{"formula": "hexagonal LiIO3 (10-10)", "case": "d_slab = 18.7 Å", "xc": "SevenNet-0 (machine-learned potential)", "surface energy [J/m²]": 0.36}
{"formula": "Ca3Ag2Zn (1 0 1)", "sg": "P4/mmm", "case": "d_slab = 13.8 Å", "xc": "rev-vdW-DF2", "density of states within about 0.2 eV of the Fermi level [states/eV per atom]": 0.674}
{"formula": "MgCuAs (11-20)", "sg": "P63mc", "case": "d_slab = 6.1 Å", "xc": "GGA-PBEsol", "surface energy [J/m²]": 0.92}
{"formula": "PbGeSn4S4TeSe", "sg": "Cm", "xc": "HSE", "theoretical band gap [eV]": 1.21}
{"formula": "Li2TeS3", "sg": "P21/c", "case": "(001) surface, 11.5 Å film", "xc": "GGA-PBEsol", "surface energy [J/m²]": 0.27}
{"formula": "TiVCoAl (1 1 0)", "sg": "F-43m", "case": "d_slab = 8.4 Å", "xc": "GGA-PBEsol", "surface energy [J/m²]": 2.37}
{"formula": "RuPdGa2", "case": "(110) film, about 9 Å thick, with Sn for the outermost Ga", "xc": "HSE", "theoretical band gap [eV]": 0.00}
{"formula": "NdP", "sg": "Fm-3m", "xc": "BLYP+U", "largest spin moment on one atom [μB]": 2.849, "expt.": "ordered moment = 1.83 μB (for Nd, by neutron diffraction, on a powder)"}
{"formula": "Ra2TeF2", "sg": "I4/mmm", "xc": "HLE16", "mean electronic relative permittivity": 3.605, "long-wavelength refractive index (mean over directions)": 1.899, "birefringence (extraordinary less ordinary index)": -0.205}
{"formula": "ZnInAsSe (11-20)", "sg": "R3m", "case": "d_slab = 12.5 Å", "xc": "HISS", "theoretical band gap [eV]": 2.05}
{"formula": "Sr2Zn3Ga4Si", "sg": "P-4m2", "xc": "r2SCAN+rVV10", "density of states within about 0.4 eV of the Fermi level [states/eV per atom]": 0.299}
{"formula": "Nb2VNi", "sg": "Ama2", "xc": "optB88-vdW", "theoretical band gap [eV]": 0.00}